rubidium gallium hydride (Rb$_{3}$GaH$_{6}$) (space group #225)
functional: PET-OMat-S (machine-learned potential)
enthalpy of formation: -0.10 eV atom⁻¹

intermetallic Ca$_{2}$Ag (space group #139)
functional: BLYP
electronic density of states near the Fermi level (within about 0.2 eV): 0.883 states/eV per atom
Fermi velocity averaged over the Fermi surface: 4.179 10⁵ m/s
Voigt–Reuss–Hill shear modulus: 14.29 GPa
polycrystalline Young's modulus (Hill): 37.00 GPa
second-order elastic constant C$_{11}$: 49.70 GPa
second-order elastic constant C$_{12}$: 18.64 GPa

calcium zinc gallium oxide (CaZnGa$_{4}$O$_{8}$) (space group #216)
functional: PBEsol+D3(BJ)
calculated VBM–CBM gap: 2.35 eV

VWSe2Te2 (space group P3m1)
functional: optB86b-vdW
net magnetization: 0.14 μB per atom

RbHS (space group P21/m)
functional: r2SCAN+D4
remark: without LO-TO splitting
highest Γ-point phonon frequency: 2658 cm-1

PtTeBr$_{2}$ (space group #11)
functional: r2SCAN+rVV10
a: 7.657 Å
b-axis length: 3.787 Å
c-axis lattice parameter: 8.493 Å
crystal density: 6.998 g/cm3
average distance from each atom to its closest neighbor: 2.591 Å
lattice angle β of the conventional cell: 111.6 degrees

Ba$_{3}$P$_{2}$O$_{8}$ (space group #166)
functional: SevenNet-0 (machine-learned potential)
enthalpy of formation: -2.93 eV atom⁻¹
experiment: formation enthalpy -998 kcal/mol, or -3.329 eV/atom (298 K)

BaVN3 (space group Cmcm), at 4 GPa
functional: r2SCAN
distance from Ba to its farthest first-shell neighbor: 3.044 Å
change in cell volume: -3.792 %

α-AuO$_{2}$F$_{6}$, under 4 GPa
functional: r2SCAN+D3(BJ)
volume: 11.5 Å³ per atom
experiment: AuO2F6 (P-1) at ambient pressure: volume 13.27 Å³/atom (diffraction)

zinc bromide (ZnBr$_{3}$) (space group #5)
functional: LDA
remark: doubtful
electron effective mass m*: 1.21 mₑ

Mg2Sn4BiAs3 (space group Cm)
functional: PBEsol
remark: doubtful: the cell and its end members may not have kept one structure
MgSn$_{2}$As$_{2}$–MgSn$_{2}$Bi$_{2}$ mixing energy (Cmc21 endmembers as reference): 21.45 meV/atom

intermetallic Nb$_{2}$Cr$_{3}$Mo (space group #166)
functional: PBEsol
softest optical mode frequency at q = 0 (negative if unstable): 158.2 cm-1